Simulation summary

According to HSE06+D3, antifluorite dimagnesium silicide has a calculated least direct gap of 2.75 eV. In experiments on Mg2Si (Fm-3m), the smallest direct gap is 2.17 eV.
At the B3LYP level, zinc-blende ZnS (space group F-43m) shows an electronic permittivity of 5.21. Experimentally, it has an electronic permittivity of 5.2 (sphalerite).
At the PBEsol level, copper(I) chromite (space group R-3m, No. 166) shows a highest phonon at Γ with LO-TO splitting of 728 cm⁻¹.
According to PBE, inverse spinel cobalt gallate (space group Imma, No. 74) has a formation energy of -1.48 eV per atom.
At the rVV10 level, Tl2Te (space group C2/c) shows a calculated band gap of 0.57 eV.
At the r2SCAN level, iron dibromide (space group P-3m1, No. 164) shows a cohesive energy of 3.16 eV per atom. In the lab, FeBr2 (P-3m1) shows a cohesive energy of 3.09 eV per atom (heats of formation).
According to r2SCAN, delafossite copper(I) gallium oxide has a cohesive energy of 4.61 eV per atom.
At the MS2 level, FeGe(OH)6 (space group P1, No. 1) shows an isotropic shear modulus of 74.2 GPa, an isotropic Young's modulus of 180 GPa and an isotropic Poisson's ratio of 0.215.
According to HSE06, beta-Ti3Au (space group Pm-3n) has a lattice constant a of 5.086 Å. When it is measured, a = 5.096 Å (A15, X-ray diffraction).
At the MS2 level, C15 ZrMo2 (space group Fd-3m, No. 227) shows an isotropic shear modulus of 60.3 GPa, an isotropic Young's modulus of 164 GPa, an isotropic Poisson's ratio of 0.363, an elastic constant C11 of 268 GPa, an elastic constant C12 of 167 GPa and an elastic constant C13 of 167 GPa. In the lab, ZrMo2 (Fd-3m) shows a shear modulus of 66.1 GPa (longitudinal and transverse sound velocities).
At the r2SCAN level, titanium trisulphide (space group P21/m, No. 11) shows a formation energy of -1.14 eV per atom.
At the r²SCANh level, AlSb (space group F-43m) shows a lattice constant a of 6.165 Å. Experimentally, AlSb (F-43m) has a = 6.135 Å (zinc blende).
According to HSEsol, L12 HfRh3 has a formation energy of -0.93 eV per atom.
According to MS2, sperrylite (platinum diarsenide) has an elastic constant C33 of 339 GPa, an elastic constant C44 of 81.4 GPa and an elastic constant C66 of 81.4 GPa.
According to revPBE+D3, Li2In2SiSe6 (space group Cc, No. 9) has a calculated band gap of 1.51 eV. In experiments on Li2In2SiSe6 (Cc), the band gap is 2.54 eV (powder).
At the r2SCAN level, spinel mercury thiochromite shows a calculated least direct gap of 0.49 eV. Experimentally, HgCr2S4 (Fd-3m) has an optical gap of 1.4 eV (spinel, 298 K).
At the BEEF-vdW level, Ce3Ga3Ge2O10S3 (space group P-62c) shows a lattice constant a of 10.267 Å and a lattice constant c of 7.476 Å.
According to HSE06, intermetallic YFe3 (space group R-3m, No. 166) has a spin moment of Y of 0.63 μB and a spin moment of Fe of 3.19 μB. In experiments on it, the ordered moment is 1.77 μB (polycrystal, for Fe, 2 K, mean over Fe sites).
According to PBE0, AlB2-type uranium diboride has a lattice constant a of 3.105 Å and a lattice constant c of 4.007 Å. When UB2 (P6/mmm) is measured, a = 3.136, c = 3.988 Å (AlB2 type).
According to BLYP, barium cobalt fluoride (BaCoF4) (space group Cmc21, No. 36) has a spin moment of Co of 2.51 μB. When BaCoF4 (Cmc21) is measured, the ordered moment is 3.4 μB (for Co, 4.7 K).
According to r²SCAN+D3, Fe2Mo3O8 (space group P63mc) (remark: D3 may have made this false) has a spin moment of Fe of 3.52 μB and a spin moment of Mo of 0.08 μB. In experiments on it, the ordered moment is 4.61 μB (hexagonal polar, for Fe, 1.7 K, neutron powder diffraction).
According to BEEF-vdW, Rb3Nb2AsSe11 (space group Cc, No. 9) has a lattice constant a of 15.524 Å, a lattice constant b of 13.868 Å, a lattice constant c of 10.326 Å and a cell angle β of 98.49 degrees.
According to LDA, SnP2S6 (space group R3, No. 146) has a formation energy of -0.31 eV per atom.
According to optB86b-vdW, α-germanium(II) sulfide has a lattice constant a of 10.517 Å, a lattice constant b of 3.676 Å and a lattice constant c of 4.284 Å. Experimentally, it has a = 10.44, b = 3.65, c = 4.3 Å (diffraction, on the paper's own axes).